Li3N (lithium nitride) (space group Pm-3m, no. 221) / CHGNet 0.3.0 (machine-learned potential) / volume 15 Å³ per atom [expt.: Li3N (P6/mmm): volume 11.36 Å³/atom (diffraction)]
Ti2Ni4InGa (space group P4/mmm, no. 123) / PET-OMat-S (machine-learned potential) (remark: without LO-TO splitting) / highest Γ-point phonon frequency 245 cm⁻¹
Nb2MoAl (space group Fm-3m, no. 225) / SOGGA11 (remark: without LO-TO splitting) / highest Γ-point phonon frequency 300 cm⁻¹
CsNa2Au3Sb2 (space group R-3m) / HSE06 / volume 29 Å³ per atom
C10H12As2O4 (space group P-1, no. 2) / LDA (remark: doubtful: it includes the strain energy of another functional's geometry) / formation enthalpy -0.3 eV atom⁻¹
1T-HfSe2 (space group P-3m1), +4.5% uniaxial strain along [1-100] / rev-vdW-DF2 / electron effective mass 0.41 m_e
Kr (krypton) (space group Fm-3m, no. 225), 4.5 GPa / LDA (remark: doubtful) / directionally averaged hole effective mass (harmonic mean) 1.094 m_e
Ni5IrGe3 (space group Amm2) / HISS / density of states N(E) averaged over approximately EF ± 0.2 eV 0.173 states/eV per atom